Simulation summary

DFT-r2SCAN predicts that Y2Re3Si5 [P4/mnc] has a bulk modulus of 174 GPa.

DFT-r2SCAN gives Mg6Pd7Al16 [Fm-3m] a volume-normalized absorption cross section of a small nanosphere in water (400–700 nm) of 14 μm²/μm³ and a volume-normalized absorption cross section of a small nanosphere in water (700–1350 nm) of 3.4 μm²/μm³.

DFT-r2SCAN predicts that Zr6IrN4 [Cmcm] has a Re εr at 633 nm wavelength of -7.5 and an absorptive part ε2 of the complex permittivity for 633 nm light of 18.

r2SCAN+rVV10 gives C2H4N4O2S2 [P21/c] an average QTAIM charge of C of 0.70 e, an average QTAIM charge of H of 0.50 e, an average QTAIM charge of O of -1.39 e, an average QTAIM charge of N of -1.08 e and an average QTAIM charge of S of 1.85 e.

DFT-r2SCAN gives V2FeCoIr2Al2 [P-4m2] a stiffness coefficient c11 of 377 GPa, a stiffness coefficient c12 of 93.5 GPa, a stiffness coefficient c13 of 171 GPa, a stiffness coefficient c33 of 283 GPa, a stiffness coefficient c44 of 139 GPa and a stiffness coefficient c66 of 62.3 GPa.

DFT-r2SCAN predicts that K3Ca(CO3)(PO4) [P21/m] has a formation energy from the elements of -2.44 eV per atom.

r2SCAN+U shifted to the HSE06 gap gives HgMnF6 [R-3] a refractive index n (λ → ∞) of 1.74, an optical permittivity ε_opt of 3.03, a n at 589 nm of 1.78, an optical birefringence (λ → ∞) of 0.019, a 589 nm birefringence of 0.022 and an Abbe value of 26.

DFT-r2SCAN gives Na2Rh2GeS6 [C2/m] an energy spacing of the two uppermost valence bands of 0.01 eV.

DFT-r2SCAN predicts that RbK2PtO2 [Pnnm] has a depth of the other spin channel's band edge below the valence band maximum of 0.26 eV and a width of the fully spin-polarized energy window above the CBM of 1.36 eV.

DFT-r2SCAN gives Tl6SeO12 [R-3] a formation energy from the elements of -0.75 eV per atom.

DFT-r2SCAN predicts that ScZrZn17 [R3m] (remark: metallic, and in good metals electrons carry most of the heat) has a K/G of 1.59, a longitudinal wave velocity of 5.11 km s⁻¹, a vt of 2.99 km s⁻¹, a mean sound velocity vm of 3.31 km s⁻¹, a Debye temp. of 402 K and a theoretical minimum κL of 1.0 W/(m·K).

DFT-r2SCAN predicts that MnFe6Co [R-3m] has a μ_0M_s of 2.61 T and a spin polarization at the Fermi level of -44 %.

DFT-HSE06 predicts that NaLiSi2O5·2H2O [C2/c] has a theoretical direct band gap of 6.89 eV and a theoretical band gap with SOC of 6.89 eV.

DFT-r2SCAN predicts that Cu4O3 [I41/amd] has a maximum sphere-projected spin moment of 0.57 μB and an energy of the lowest competing magnetic order relative to the lowest altermagnetic order of -8.7 meV per magnetic atom. In experiments on it, the ordered moment is 0.46 μB (for Cu, on Cu²⁺, the only magnetic site, by neutron diffraction, on a natural single crystal).

r2SCAN+U gives Mn3OF5 [Cm] a formation energy from the elements of -2.72 eV per atom.

DFT-r2SCAN gives Eu3VO6 [Cmc21] a net spin moment of 2.00 μ_B/atom.

r2SCAN + spin-orbit coupling predicts that Ca2OTe [P4/nmm] has a VB spin splitting of 0.00 meV, a valence-band linear Rashba/Dresselhaus spin-splitting coefficient of 0.00 eV Å, a spin splitting of the conduction band of 0.00 meV and a conduction-band spin-splitting coefficient α of 0.00 eV Å.

r2SCAN+rVV10 predicts that C20H22Cl2N2O6PdS2 [P-1] has an average Bader volume per Cl atom of 32.4 Å^3.

DFT-r2SCAN gives LaScSe2 [R-3m] a worst-axis resistivity scaling figure of merit ρ0 × λ of 14.8 ×10⁻¹⁶ Ω m².

r2SCAN+rVV10 gives C18H20Ag2N8 [P-1] a formation energy from the elements of 0.01 eV per atom.

DFT-HSE06 gives PdP4F12 [I-43m] a theoretical bandgap energy of 5.99 eV.

r2SCAN+rVV10 predicts that Bi3In5S12 [Ia-3d] has an average QTAIM charge of Bi of 1.47 e, an average QTAIM charge of In of 1.39 e and an average QTAIM charge of S of -0.95 e.

DFT-r2SCAN gives Y2Ni3P [Fmmm] an average Bader volume per Y atom of 14.8 Å^3, an average Bader volume per Ni atom of 17.3 Å^3 and an average Bader volume per P atom of 20.5 Å^3.

DFT-r2SCAN gives Sr3Ga11 [Immm] a reflectance at 450 nm of 63 %, a reflectance at 550 nm of 63 %, a reflectance at 633 nm of 62 % and a reflectance at 650 nm of 61 %.